Simulation summary

compound & space group & theory & bulk modulus B [GPa] & measured \\
\hline
orthorhombic Ca2GaAlO5 & Ima2 & r2SCAN meta-GGA & 150 & - \\
cubic Au4In7Bi & P-43m & r2SCAN meta-GGA & 67 & - \\
triclinic Tl4ZrO4 & P-1 & r2SCAN meta-GGA & 24 & - \\
monoclinic Fe8Ga & C2/m & r2SCAN meta-GGA & 174 & - \\
Ni2TiRe2TeO14 & P3 & r2SCAN+U+rVV10 & 62 & - \\
orthorhombic AlVO4 & Cmcm & r2SCAN+rVV10 & 124 & - \\
Ba5IrO8 & P-1 & r2SCAN meta-GGA & 73 & - \\
TcPt4 & R-3m & r2SCAN meta-GGA & 281 & - \\
triclinic LiSr2(SO4)2(OH) & P1 & DFT (PBEsol) & 43 & - \\
hexagonal BiTa7O19 & P-6c2 & r2SCAN meta-GGA & 200 & - \\
trigonal BaCuAl3Si3O12 & P-3 & r2SCAN meta-GGA & 86 & - \\
triclinic AsTeS2 & P1 & r2SCAN+rVV10 & 8 & - \\
Li4ThBi2Te & R-3m & r2SCAN+rVV10 & 36 & - \\
Os2AlSi & Fm-3m & r2SCAN meta-GGA & 289 & - \\
Ta14Te7Se19 & R3 & r2SCAN meta-GGA & 53 & - \\
Na7Be8MnSiO4(AsO4)7 & P1 & r2SCAN meta-GGA & 71 & - \\
Ti3Pt2C2 & P63mc & r2SCAN meta-GGA & 219 & - \\
Y3BiS6 & C2/m & r2SCAN+rVV10 & 34 & - \\
tetragonal Ti2Ge & P4/nmm & r2SCAN meta-GGA & 131 & - \\
orthorhombic Ti3N4 & Cmmm & r2SCAN meta-GGA & 228 & Ti3N4 (I-43d): bulk modulus = 290 GPa (X-ray P-V equation of state in a diamond anvil cell) \\
tetragonal CsPt4Ge3 & P4/mmm & r2SCAN+rVV10 & 69 & - \\
CoIrZnAl & F-43m & r2SCAN meta-GGA & 185 & - \\
trigonal Ti4NbSe8 & P-3m1 & r2SCAN meta-GGA & 59 & - \\
trigonal NiPt2Si6 & P-3m1 & r2SCAN meta-GGA & 163 & - \\